Simulation summary

Formula; Space group; System; Functional; Remark; Result; experiment
polar orthorhombic (Pca21) HfO2 with Nd on 6.25% of the cation sites and compensating vacancies on 1.56% of the O sites; -; stress-free, one quasi-random Hf30Nd2O63 cell; r²SCAN; -; "ε_r^S (static, mean) 22.4; long-axis (a) static dielectric constant, strain-clamped 19.8; ε_22(0), electronic plus ionic, at fixed strain 23.8; static dielectric constant along the polar c axis at fixed strain 23.5"; -
MoSi2-type Ti₂Pd; I4/mmm; -; PBEsol; -; "lattice parameter a 3.086 angstrom; unit-cell parameter c 9.795 angstrom"; a = 3.09, c = 10.054 Å (X-ray powder diffraction)
m-HfO₂; -; magnesium-on-hafnium substitution next to a silicon-on-hafnium substitution, charge -2, C1 symmetry, atom: the defect's Si, with 4 O as neighbours; r²SCAN; -; "largest eigenvalue of the on-site force-constant matrix (all other atoms held fixed) 43.2 eV/Å²; second-largest eigenvalue of the single-atom Hessian (all other atoms frozen) 39.5 eV/Å²; smallest eigenvalue of the on-site force-constant matrix with all other atoms held fixed 27.7 eV/Å²"; -
α-Al₂O₃(0001) following HF adsorption on the bare surface to θ = 10.2 nm⁻²; -; removal of one surface atom as AlF3(g), in-plane supercell area: 1.37 nm2; rev-vdW-DF2//r2SCAN+rVV10; "not checked against measurements; a rebuilt layer, which a real surface needn't reach; an upper bound"; lowest removal energy found among the sites, with any ligands supplied by the surface 3.20 eV; -
single Ti-for-Co substitution 3.0 Å under the mixed Co–Si termination of CoSi(100); -; -; r2SCAN+rVV10 on rescaled rev-vdW-DF2 geometries; "the same calculation in rev-vdW-DF2 missed its lab check on pure metals; the slab may have a lower magnetic state; the clean slab may be magnetic"; E_sub (Ti from Ti(s), Co to FM Co(s)) 0.87 eV; -
gaseous n-C3F7I; -; name: heptafluoro-1-iodopropane; binary-encounter-Bethe (BEB) theory on Hartree-Fock orbitals with an ωB97M-V threshold; not checked against measurements; "Maxwellian electron-impact ionization rate coefficient at T_e = 2 eV 2.8e-16 m³/s; Maxwellian electron-impact ionization rate coefficient at T_e = 3 eV 2.2e-15 m³/s; Maxwellian electron-impact ionization rate coefficient at T_e = 5 eV 1.4e-14 m³/s; Maxwellian electron-impact ionization rate coefficient at T_e = 10 eV 7.7e-14 m³/s"; -
a regular O atom near the interface of amorphous HfO2 on amorphous InGaZnO4; -; 6.4 Å into the amorphous InGaZnO4 from interface 1, total charge +1, reaction: O-H → H on another O, sought towards the channel's middle; r²SCAN; "one path at one site in one model; the start is hardly a minimum; only H's modes are counted, with one too many at the saddle; not checked against measurements"; "zero-point energy correction to the forward activation energy, with hydrogen -0.087 eV; ΔZPE of the forward barrier for D -0.062 eV; zero-point energy correction to the reverse barrier for hydrogen -0.101 eV; ΔZPE‡_rev (D) -0.071 eV; zero-point vibrational energy (ZPVE) correction to the energy of reaction, with H 0.014 eV; reaction ZPE change, products minus reactants, with D 0.010 eV"; -
TiAl; P4/mmm; aluminum atoms randomly occupying titanium lattice sites, concentration 12% on the titanium sublattice, 5.9 per 100 sites overall; r2SCAN on PBEsol geometries; -; "rough proportion of the projected density of states (PDOS) at the Fermi energy due to titanium 97 %; rough proportion of the projected density of states (PDOS) at the Fermi energy due to aluminum 3 %"; -
CH₃_ad → CH₂_ad + H_ad on PtSi (011) (Si-terminated, axes b < a < c); -; -; r2SCAN+rVV10//rev-vdW-DF2; not checked against measurements; surface reaction energy ΔE, each adsorbate in its own cell 0.83 eV; -
Si substituting for one Zr atom at a depth of 1.1 Å in Si-terminated ZrSi₂(021); -; axes c < a < b; r2SCAN+rVV10 on rescaled rev-vdW-DF2 geometries; "the same calculation in rev-vdW-DF2 missed its lab check on pure metals; reference state: metastable, as a structure with a displaced host atom lies lower"; energy of segregation from the corresponding site 4.6 Å deep to this site (negative if favorable) -1.39 eV; -
InGaZnO₄ in a low-density amorphous state at 5.53 g/cm³; -; "O atom (bonded to 1 Ga and 2 Zn; 3.91 Å from the defect) at interstitial H (charge +1; as a hydroxyl; nearest metals In at 2.5 Å, Zn at 2.6 Å, Zn at 2.8 Å, Ga at 2.9 Å and Zn at 3.2 Å)"; LAK on r2SCAN geometries; "such values missed their lab check; a learned potential made the glass"; electric quadrupole coupling constant C_Q of the O-17 nucleus 4.33 MHz; -
rutile SnO₂; P4₂/mnm; antimony-on-tin substitution, defect charge +1, conc. 1E20 cm-3, w/o free-carrier scattering, directional avg.; r2SCAN + T-matrix and Boltzmann transport; "this method missed its lab check on dopants that give free carriers; the defect's scattering is probably a little low"; "relative decrease in lattice thermal conductivity κ_L at 300 K 4.0 %; defect-induced thermal resistivity at 300 K 0.88 m K/kW"; -